DFT results

compound	symmetry	system	theory	result	experimental value
SnPb3SeTe3	P4/mmm, #123	+0.5% uniaxial strain along [110]	PBEsol	unit-cell parameter a 4.469 Å; length of lattice vector c 12.63 Å; calculated density 7.916 g/cm³; average nearest-neighbor distance ⟨dNN⟩ 3.100 Å; minimum first-shell distance around Te 3.116 Å; maximum first-shell bond length around tellurium 3.265 Å	-
Ce2TeS	P4/mmm, #123	-	PBEsol	unit-cell parameter a 4.212 Å; length of lattice vector c 5.966 Å; calculated density 6.901 g/cm³; average nearest-neighbor distance ⟨dNN⟩ 2.979 Å; minimum first-shell distance around S 2.979 Å; maximum first-shell bond length around sulfur 2.983 Å	-
cesium peroxide (CsO)	Immm, #71	-1% biaxial strain in the (100) plane	PBEsol	unit-cell parameter a 4.330 Å; b-axis length 6.294 Å; length of lattice vector c 7.371 Å; calculated density 4.924 g/cm³; average nearest-neighbor distance ⟨dNN⟩ 2.206 Å; minimum first-shell distance around Cs 2.920 Å	CsO (Immm): a = 4.322, b = 6.43, c = 7.517 Å (diffraction, on the paper's own axes); unstrained CsO (Immm): density = 4.74 g/cm³ (powder, X-ray density)
silicon carbide (SiC)	R-3m, #166	-	PBEsol	unit-cell parameter a 3.080 Å; length of lattice vector c 15.96 Å; calculated density 3.047 g/cm³; average nearest-neighbor distance ⟨dNN⟩ 1.751 Å	SiC (alpha, P63mc): density = 3.15 g/cm³ (single crystal, whisker, from specific gravity)
niobium tin oxide NbSnO4	Cmmm, #65	-	PBEsol	unit-cell parameter a 6.791 Å; b-axis length 6.907 Å; length of lattice vector c 3.100 Å; calculated density 6.296 g/cm³; average nearest-neighbor distance ⟨dNN⟩ 2.034 Å; minimum first-shell distance around Nb 1.994 Å	-
wurtzstannite silver zinc tin sulfide	-	-	PBEsol	unit-cell parameter a 7.692 Å; b-axis length 7.033 Å; length of lattice vector c 6.578 Å; calculated density 4.928 g/cm³; average nearest-neighbor distance ⟨dNN⟩ 2.374 Å; minimum nearest-neighbour distance for Sn 2.409 Å	Ag2ZnSnS4 (pirquitasite, I-4): density = 4.822 g/cm³ (X-ray density, natural mineral)
Cu5MnF8	R-3m	-	PBE+U	unit-cell parameter a 6.268 Å; length of lattice vector c 16.48 Å	-
strontium titanium zirconium oxide SrTi2ZrO6	P4/mmm, #123	at 8 GPa	PBE	unit-cell parameter a 3.852 Å; length of lattice vector c 7.636 Å; calculated density 5.432 g/cm³; average nearest-neighbor distance ⟨dNN⟩ 2.058 Å; minimum first-shell distance around Sr 2.724 Å; maximum first-shell bond length around strontium 2.851 Å	-
KSnO3	P4mm	-	r2SCAN	unit-cell parameter a 3.781 Å; length of lattice vector c 5.776 Å; calculated density 4.138 g/cm³; average nearest-neighbor distance ⟨dNN⟩ 2.153 Å; minimum first-shell distance around Sn 1.944 Å; maximum first-shell bond length around tin 2.027 Å	-
LiTaF3	P63/mmc	-2.4% uniaxial strain along [1-100]	PBEsol	unit-cell parameter a 5.402 Å; length of lattice vector c 6.604 Å; calculated density 4.769 g/cm³; average nearest-neighbor distance ⟨dNN⟩ 1.873 Å; minimum first-shell distance around Li 1.808 Å; maximum first-shell bond length around lithium 1.812 Å	-
niobium titanium vanadium oxide Nb2TiVO8	Cm, #8	-0.8% biaxial strain in the (001) plane	PBEsol	unit-cell parameter a 12.13 Å; b-axis length 3.869 Å; length of lattice vector c 6.603 Å; calculated density 4.613 g/cm³; average nearest-neighbor distance ⟨dNN⟩ 1.886 Å; minimum first-shell distance around V 1.849 Å	-
NiAs2O6	P-31m, #162	-	PBE	unit-cell parameter a 4.855 Å; length of lattice vector c 4.484 Å; calculated density 5.524 g/cm³; average nearest-neighbor distance ⟨dNN⟩ 1.896 Å; minimum first-shell distance around O 1.866 Å; maximum first-shell bond length around oxygen 1.866 Å	a = 4.758, c = 4.435 Å (neutron powder diffraction)